Calculated properties

With r2SCAN+D4, we obtain for InGaS3 (Cm) (+1.5% biaxial strain in the (010) plane, other dimensions held) a calculated minimum direct energy gap of 1.573 eV. Experimentally, unstrained InGaS3 (P61) has a band gap of 2.73 eV (imaging spectroscopic ellipsometry).
With LDA, we obtain for W2MoO9 (Cmmm) (+1.6% biaxial strain in the (100) plane, other dimensions held) (remark: doubtful: the gap is so narrow that the bands may be crossed or inverted) a calculated minimum direct energy gap of 0.839 eV.
With LDA, we obtain for ordered Ba0.5Sr0.5TiO3 (P4/mmm) (at the lattice parameters of BaSrZr2O6) a calculated minimum direct energy gap of 1.651 eV. In experiments on Ba0.5Sr0.5TiO3 (alloy, Pm-3m), the smallest direct gap is 3.96 eV (film, optical transmittance).
With r2SCAN, we obtain for Na3ScF2Cl4 (I4/mmm) (at the lattice parameters of Na3ScF2Br4) a calculated minimum direct energy gap of 4.631 eV.
With PBEsol, we obtain for ordered Na0.5Li0.5S (P3m1) (biaxially strained by +1.5% in the (0001) plane) a calculated minimum direct energy gap of 1.243 eV.
With LDA, we obtain for B4N3P (R-3m) (shear strain of +1.5% between the [1-100] and [11-20] directions) a calculated minimum direct energy gap of 2.592 eV.
Calculations on Ga2TeSe (P3m1) (+0.8% biaxial strain in the (0001) plane) with HSE06@PBE yield a calculated minimum direct energy gap of 0.751 eV. Experiment gives GaTe0.5Se0.5 (alloy, monoclinic, C2/m) a band gap of 1.8 eV (nanostructure, photoluminescence).
Calculations on a 2D sheet of ordered InSe0.5S0.5 (isotropic in-plane strain of +1.2%) with HSE06 yield a calculated minimum direct energy gap of 2.573 eV.